Calculated properties

Compound  Symmetry  System  Functional  Average volume per atom [Å^3/atom]  experimental value
Ni₃Sn₄  C2/m, #12  external pressure of 15 GPa  LDA  15.4  Ni3Sn4 (C2/m) at ambient pressure: volume 17.86 Å³/atom (diffraction)